crystal; space group; system; experiment; functional; remark; result
hexagonal tin dioxide; P6_3mc, #186; +3% equibiaxial strain in (0001); unstrained SnO2 (P42/mnm): band gap 3.6 eV (300 K, optical); GW (G₀W₀@PBE); -; theoretical E_g 1.74 eV
orthorhombic titanium orthosilicate; Cmmm, #65; +0.75% equibiaxial strain in (001); -; DFT-PBEsol; -; "strain energy 1.228 meV atom⁻¹; mean in-plane normal stress in the tension-positive convention 3.274 GPa"
4H-silicon carbide; P6_3mc, #186; -; band gap 3.3 eV (4H, approximate); HSE06@PBE; -; theoretical E_g 3.17 eV
rhombohedral lithium bismuthate; R-3c, #167; -; -; SevenNet-0 (machine-learned potential); without LO-TO splitting; maximum zone-center phonon frequency (no LO-TO splitting) 573 cm^-1